When Ga₂SeS [P3̄m1] is calculated with HSE06@PBE, the calculated energy band gap is 2.0 eV.
When L10 AuAg is calculated with optB88-vdW, the average volume per atom is 18 Å3/atom.
When InGa2N3 [Cm] is calculated with HSE06@PBE, the calculated minimum direct band gap is 1.756 eV.
We ran DFT (LDA) on the Au-Sn compound Au₃Sn [P6̄m2] (at 10 GPa) and found that its relative volume change is -6.147 %.
We ran DFT-PBEsol on Mg2TiGeO6 [R3] (+1.5% biaxial strain in the (0001) plane, other dimensions held) and found that its calculated minimum direct band gap is 3.198 eV.
Measurements on unstrained ZnCl2 (P21/c) find a volume of 25.33 Å³/atom (diffraction). When orthorhombic ZnCl₂ (-1.6% uniaxial strain parallel to [010]) is calculated with DFT-PBEsol, the average volume per atom is 25 Å3/atom.
We ran DFT-PBE on manganese gold gallium carbide (Mn₆AuGaC₂) [P4/mmm] (remark: without LO-TO splitting) and found that its maximum zone-center phonon frequency (no LO-TO splitting) is 660 cm⁻¹.
We ran GFN1-xTB (tight binding) on Al₄P₂AsSb [Pmm2] (-3% biaxial strain in (010), no Poisson relaxation) and found that its E_strained − E_unstrained is 21.11 meV per atom and its average in-plane stress (tensile positive) is -5.530 GPa.
When Cs2CuF6 [Fm-3m] (-4.5% biaxial strain in the (001) plane) is calculated with PET-OMat-S (machine-learned potential), the E_strained − E_unstrained is 2.622 meV per atom and the average in-plane stress (tensile positive) is -0.736 GPa.
When tin carbide (SnC₇) [P4̄3m] is calculated with PET-OMAD-S (machine-learned potential), the average volume per atom is 8 Å3/atom.
We ran DFT-PBE on Al₂Tl₂SSe₃ [P3m1] and found that its hole effective mass mh* harmonically averaged over directions is 0.282 mₑ.
We ran HSE06@PBE on Ga₂In₆Te₃Se₅ [Pm] (+2% biaxial strain in (001), no Poisson relaxation) and found that its calculated minimum direct band gap is 0.210 eV.
When indium gallium aluminum nitride (InGa₃Al₂N₆) [R3] (under biaxial strain of +3% in the (0001) plane) is calculated with PET-OMAD-S (machine-learned potential), the average volume per atom is 12 Å3/atom.
We ran DFT (r2SCAN) on Cu2AgF4 [Cmmm] (remark: doubtful: it includes the strain energy of another functional's geometry) and found that its formation enthalpy is -1.3 eV/atom.
When the Gd-Ru compound GdRu₃ [Pm3̄m] is calculated with DFT-PBEsol, the ρ is 12.02 g/cm3, the mean distance to the closest neighbouring atom is 2.823 Å, the a-axis lattice constant is 3.992 Å and the mean Ru-site bond distance (CN = 12) is 2.823 Å.
We ran rev-vdW-DF2 on sodium gallium telluride (NaGaTe₂) [R3m] and found that its ρ is 4.488 g/cm3, its mean distance to the closest neighbouring atom is 2.980 Å, its a-axis lattice constant is 5.110 Å, its unit-cell parameter c is 17.08 Å and its mean Na-site bond distance (CN = 6) is 3.256 Å.
We ran DFT (r2SCAN) on Sr3MnSi2O8 [C2/c] and found that its maximum spin magnetic moment on a single atom is 4.550 Bohr magnetons.
When In₂NP [R3m] is calculated with DFT-PBEsol, the formation enthalpy is 0.1 eV/atom.
When cadmium cobalt chloride (CdCoCl₄) [C2/m] is calculated with rev-vdW-DF2, the maximum spin magnetic moment on a single atom is 2.495 Bohr magnetons.
We ran PET-MAD-S 1.6 (machine-learned potential) on HfZrO4 [P21] and found that its average volume per atom is 12 Å3/atom.
When the Al-Sn compound AlSn [P6̄m2] (-1.5% uniaxial strain parallel to [0001]) is calculated with DFT (LDA) (remark: without LO-TO splitting), the maximum zone-center phonon frequency (no LO-TO splitting) is 238 cm⁻¹.
When Sb (R-3m) is measured, the bulk modulus is 38.3 GPa (298 K, isothermal). When simple cubic Sb is calculated with PET-OMat-S (machine-learned potential), the bulk elastic modulus is 38 GPa.
We ran DFT (LDA) on GeSc₂Se₂Te₂ [I4̄m2] (remark: doubtful: the gap is so narrow that the bands may be crossed or inverted) and found that its calculated minimum direct band gap is 0.273 eV.
We ran DFT-PBE on KEuAu2As2 [P-3m1] and found that its net magnetization is 1.1 μB per atom.
When NiAs-type CrTe [P63/mmc] (-1% biaxial strain in the (0001) plane) is calculated with DFT-PBEsol, the (0001) out-of-plane strain is 1.008 %.
As measured, unstrained AlN (adamantine, P63mc) has a band gap of 6.2 eV (300 K). We ran GW (G0W0 from LDA) on wurtzite AlN (+1.6% uniaxial strain parallel to [112̄0]) and found that its calculated energy band gap is 5.7 eV.
We ran PET-MAD-S 1.6 (machine-learned potential) on Mo₃Hf₃C₂N₄ [P3m1] (under biaxial strain of +0.75% in the (112̄0) plane) and found that its E_strained − E_unstrained is 2.031 meV per atom and its average in-plane stress (tensile positive) is 3.991 GPa.
Experiment gives PbTe (Fm-3m) a volume of 33.90 Å³/atom (diffraction). We ran DFT-PBEsol on altaite (PbTe) and found that its average volume per atom is 33 Å3/atom.
We ran PBE+D3(BJ) on ReHfS₂Se₂ [P3m1] (+3% biaxial strain in (0001), no Poisson relaxation) and found that its mean distance to the closest neighbouring atom is 2.538 Å, its shortest Hf–neighbor distance in the first coordination shell is 2.549 Å and its d_max from Hf to its first coordination shell is 2.676 Å.
We ran revPBE on silver indium tin antimonide (Ag₃In₃SnSb) [Pm] and found that its N(E) within ~0.2 eV of EF is 0.375 states/eV per atom.
When titanium palladium nickel silicide (Ti₂PdNiSi₄) [Pm] (+3.6% uniaxial strain parallel to [001]) is calculated with DFT-PBEsol, the d_max from Si to its first coordination shell is 3.056 Å and the mean transverse normal strain is -1.178 %.
We ran GW (G0W0 from PBE) on cubic PbCsF₃ and found that its calculated energy band gap is 4.7 eV.